Computed values

Ni3SiB(201) slab (space group C2/m, monoclinic), NSP calculation
functional: r2SCAN meta-GGA
surface energy σ: 1.9 J/m²

D011 nickel trialuminide
functional: r2SCAN meta-GGA
ρ: 4.05 g/cc
energy above the convex hull of competing phases: -12 meV atom⁻¹
E_coh per atom: 4.27 eV per atom
N(E_F): 0.26 per eV per atom
experimental value: density = 3.95 g/cm³ (ε)

2H-barium cobaltate
functional: r2SCAN meta-GGA
volume per atom: 13 A^3/atom
experimental value: BaCoO3 (P-6m2): volume = 13.11 Å³/atom (diffraction)

Lu3Co2Ga3 (space group Cmcm, orthorhombic)
functional: r2SCAN+rVV10
shear elastic modulus: 49 GPa
Young modulus: 124 GPa

TiS (space group P63/mmc), (21-30) surface
functional: DFT (PBEsol)
surface energy σ: 1.5 J/m²

TaNiB(111) slab (space group Cmcm, orthorhombic)
functional: r2SCAN meta-GGA
r²SCAN ΔE_ads(H): -0.87 eV

CsBaPS4 (space group Pnma)
functional: HSE06 hybrid DFT
calculated direct band gap: 3.50 eV
calculated E_g^SOC: 3.46 eV

AgCuHgSnTe4(121) slab (space group I-4, tetragonal)
functional: r2SCAN+rVV10
surface energy σ: 0.5 J/m²

Li2Ta4O11(10-14) slab (space group R-3c, rhombohedral)
functional: r2SCAN meta-GGA
VBM depth below vacuum: 5.9 eV

GdAlSi (space group I41md)
functional: r2SCAN meta-GGA
shear elastic modulus: 62 GPa
Young modulus: 151 GPa

Ru2Pt3 (space group I4/mmm)
functional: r2SCAN meta-GGA
magnetic moment per atom: 0.0 μB per atom

Sc17Ir6VO36 (space group P1, triclinic)
functional: r2SCAN meta-GGA
remark: the magnetic order is undecided
magnetic moment per atom: 0.0 μB per atom

Zr2CoCuGe2 (space group Pmc2_1, orthorhombic)
functional: r2SCAN meta-GGA
volume per atom: 16 A^3/atom

Ca2NiTeO6 (space group P2_1/c, monoclinic)
functional: r2SCAN+U
ρ: 5.18 g/cc
energy above the convex hull of competing phases: -15 meV atom⁻¹

half-Heusler ScNiSb(100) slab
functional: r2SCAN+rVV10
CBM depth below vacuum (semi-local functional): 3.51 eV
ionization potential (semilocal DFT): 3.86 eV

Cs2Te4O9 (cesium tetratellurite) (space group I-42d, tetragonal)
functional: HSE06 hybrid DFT
volume per atom: 20 A^3/atom

Zr2Ni2Cu (space group Immm, orthorhombic)
functional: r2SCAN meta-GGA
magnetic moment per atom: 0.0 μB per atom

As4S5 (tetraarsenic pentasulfide) (space group P2_1/m, monoclinic), (111) face
functional: r2SCAN+rVV10
surface energy σ: 0.2 J/m²

CoAl2 (space group Fm-3m, cubic)
functional: r2SCAN meta-GGA
shear elastic modulus: 55 GPa
Young modulus: 145 GPa

Pr2CoAl4Si2 (space group I4/mmm, tetragonal), compare: mixture
functional: PBEsol against the same mixture relaxed again
PBEsol energy relative to the mixture of competing phases: 20 meV atom⁻¹

CaBiO3(11-20) slab (space group R3, rhombohedral)
functional: band alignment in G0W0 (on r2SCAN's bands)
E_vac − E_VBM at the G0W0 level: 6.74 eV
electron affinity χ of the lowest-energy surface from G_0W_0: 3.48 eV

LiCuAl2S4 (space group I-4, tetragonal)
functional: HSE06 hybrid DFT
calculated band gap: 3.6 eV

Sr4Cu2O7 (space group P21/c)
functional: r2SCAN+U
ρ: 5.43 g/cc
energy above the convex hull of competing phases: -1 meV atom⁻¹

BiNi2ScO6 (space group R3, rhombohedral)
functional: r2SCAN meta-GGA
ρ: 6.89 g/cc
energy above the convex hull of competing phases: 59 meV atom⁻¹
E_coh per atom: 5.03 eV per atom